Simulation summary

Q: What does r2SCAN meta-GGA give for Pb3Cd2S5 (R-3m) (remark: doubtful)?
A: The electron effective mass is 0.25 m_e.

Q: What does HSE06 hybrid DFT give for K2GaAlO4 (P2/m, No. 10)?
A: The theoretical band gap is 5.54 eV.

Task: estimate the AM05 result for RbB3S5 (P1).
Answer: electron effective mass 1.15 m_e

Task: estimate the N12 result for In4GaAs3Sb2 (R3m) (at 1.5 GPa) (remark: without LO-TO splitting).
Answer: highest zone-center phonon 225 cm-1

Q: What does HSE06 hybrid DFT give for CsCa4P2As (P4/mmm, No. 123)?
A: The volume is 35.5 Å³/atom.

Task: estimate the r2SCANh result for SnSi3 (P3m1).
Answer: theoretical band gap 0.57 eV

Q: What does DFT (PBEsol) give for FeCr2S4 (C2/m) (-2.4% biaxial strain in the (001) plane, other dimensions held)?
A: The theoretical band gap is 0.00 eV.

Task: estimate the r2SCAN+rVV10 result for Sr2Mn2OTe2F2 (I4/mmm, No. 139) (uniaxial ε_[110] = -1.5%, ε_⊥ = 0).
Answer: largest spin moment on one atom 4.103 μB, energy relative to the unstrained cell 1.871 meV/atom and uniaxial stress, positive in tension -2.059 GPa

Q: What does v2-sregTM give for MnNi3S4 (P-43m, No. 215) (-0.75% isotropic strain within the (110) plane)?
A: The density of states within about 0.2 eV of the Fermi level is 0.543 states/eV per atom.

Task: estimate the PBEsol+DMFT result for ScFe2In (Fm-3m).
Answer: theoretical band gap 0.00 eV

Task: estimate the PET-OMAD-S (machine-learned potential) result for TaMo3C2N2 (P3m1, No. 156).
Answer: elastic constant C44 247.3 GPa, Poisson's ratio (Hill average) 0.239, longitudinal speed of sound in a polycrystal 7.648 km/s, transverse speed of sound in a polycrystal 4.478 km/s and elastic Debye temperature 680.3 K

Task: estimate the r2SCAN meta-GGA result for SrMoF6 (I4/m, No. 87) (uniaxial ε_[110] = +2%, ε_⊥ = 0) (remark: doubtful: the run may have ended in a false, metastable or unconverged electronic or spin state).
Answer: theoretical band gap 0.00 eV

Q: What does AM05 give for Mn3HgTe4 (R3m, No. 160) (remark: not the ground state)?
A: The magnetic moment is 1.87 μB/atom.

Q: What does HISS give for Ag2HgO4 (I41/a, No. 88)?
A: The theoretical smallest direct gap is 2.436 eV.

Task: estimate the r2SCAN+D3(BJ) result for Sc2SiGeSe6 (R3) (-3% biaxial strain in the (0001) plane).
Answer: lowest optical phonon at the zone centre (negative if imaginary) 85.84 cm⁻¹

Q: What does r2SCAN meta-GGA give for LaFeSb2 (P4/nmm, No. 129) (remark: not the ground state; doubtful)?
A: The density of states within about 0.2 eV of the Fermi level is 0.668 states/eV per atom.

Q: What does PET-OMat-S+D3(BJ) (machine-learned potential) give for Cd3Mg2Se5 (R3m) (+3.6% shear strain between [1-100] and [11-20])?
A: The energy relative to the unstrained cell is 1.900 meV/atom and the shear stress is 0.610 GPa.

Task: estimate the mBEEF result for Ag2CdZn3AlGaS8 (P1).
Answer: electron effective mass 0.22 m_e

Q: What does r2SCAN meta-GGA give for Ba2Lu2O5 (P4/mmm, No. 123) (external pressure of 8 GPa)?
A: The volume is 16.0 Å³/atom.

Q: What does HSE06 hybrid DFT give for W2TaMo3 (P4mm, No. 99) (in the Ti2TaMo3 lattice)?
A: The density of states within about 0.2 eV of the Fermi level is 0.370 states/eV per atom.

Q: What does DFT (PBEsol) give for InAl6Sb3As4 (C2/m, No. 12)?
A: The density of states within about 0.4 eV of the Fermi level is 0.365 states/eV per atom, the shear modulus (Hill average) is 28.92 GPa, the Young's modulus (Hill average) is 76.71 GPa, the Poisson's ratio (Hill average) is 0.326, the longitudinal speed of sound in a polycrystal is 4.569 km/s and the transverse speed of sound in a polycrystal is 2.321 km/s.

Q: What does HSE06 hybrid DFT give for Zr4Al (I4/m, No. 87)?
A: The lowest optical phonon at the zone centre (negative if imaginary) is 74.09 cm⁻¹.

Q: What does HSE12s give for C40 tantalum digermanide?
A: The volume is 15.9 Å³/atom.
In experiments on it, the volume is 15.79 Å³/atom (diffraction).

Task: estimate the SevenNet-l3i5 (machine-learned potential) result for Mg3CoMn6O16 (P3m1, No. 156) (remark: not the ground state).
Answer: bulk modulus 134 GPa

Task: estimate the PBEsol+DMFT result for CaRhP (I41md, No. 109).
Answer: theoretical band gap 0.00 eV

Task: estimate the r2SCAN+D3(BJ) result for Li2Ba2ZrS5 (C2/m, No. 12) (+1% isotropic strain within the (001) plane).
Answer: volume 23.2 Å³/atom

Q: What does r2SCAN meta-GGA give for BaZr2As2 (I4/mmm, No. 139)?
A: The density is 5.823 g/cm³, the mean distance to the nearest neighbour is 2.915 Å, the lattice constant a is 4.380 Å, the lattice constant c is 13.96 Å and the mean distance from the Zr site to its 4 nearest neighbours is 2.744 Å.

Task: estimate the optB86b-vdW result for CaPd2As4 (I4/mmm).
Answer: density of states within about 0.4 eV of the Fermi level 0.377 states/eV per atom

Q: What does DFT (PBEsol) give for PbLa2SnO6 (R3)?
A: The elastic constant C13 is 75.50 GPa, the elastic constant C33 is 80.02 GPa, the elastic constant C44 is 39.37 GPa, the Poisson's ratio (Hill average) is 0.340, the longitudinal speed of sound in a polycrystal is 4.433 km/s and the transverse speed of sound in a polycrystal is 2.181 km/s.

Q: What does r2SCAN+D3(BJ)-ATM give for AlAsO4 (aluminum arsenate) (P2/c, No. 13) (remark: doubtful: it includes the strain energy of another functional's geometry)?
A: The formation energy is -2.18 eV/atom.
Measurements on AlAsO4 (P3121) find a formation enthalpy of -1431.1 kJ/mol (298.15 K).

Task: estimate the CHGNet 0.3.0 (machine-learned potential) result for YAlO3 (Pnma).
Answer: volume 10.5 Å³/atom
In experiments on YAlO3 (P63/mmc), the volume is 12.34 Å³/atom (diffraction).

Task: estimate the r2SCAN meta-GGA result for Ga7P6As (R3m, No. 160).
Answer: volume 20.6 Å³/atom